Computed values

formula & space group & system & functional & cell volume per atom [Å3/atom] & experiment \\
\hline
In2STe2 & Cm & - & DFT-PBEsol & 32.1 & - \\
ScPO4 & Cmmm, #65 & - & DFT (LDA) & 9.3 & ScPO4 (I41/amd): volume = 10.50 Å³/atom (diffraction) \\
delafossite GaCuO2 & R-3m, #166 & - & PET-OMat-S+D3(BJ) (machine-learned potential) & 11.1 & volume = 11.32 Å³/atom (diffraction) \\
Ir4Bi4TeSe3 & R3 & - & HISS & 21.3 & - \\
CdBe5Te6 & P31m, #157 & - & DFT-PBEsol & 23.7 & - \\
W4SiC3 & Fmm2, #42 & - & DFT (r2SCAN) & 11.7 & - \\
Ti2CGe MAX phase & P63/mmc & +1% biaxial strain in the (10-10) plane & hybrid DFT (HSE06) & 13.3 & - \\
Ba2NCl & R-3m & - & DFT (r2SCAN) & 27.8 & - \\
AlIn2NP2 & P3m1, #156 & - & hybrid DFT (HSE06) & 20.2 & - \\
Ag5Zr & P4/mmm, #123 & - & DFT-PBEsol & 17.4 & - \\
AgF2H & P6_3/mmc, #194 & - & DFT-PBEsol & 13.8 & - \\
beta-Al2TiO5 & Cmcm & -2.4% uniaxial strain along [010] & DFT (r2SCAN) & 10.0 & - \\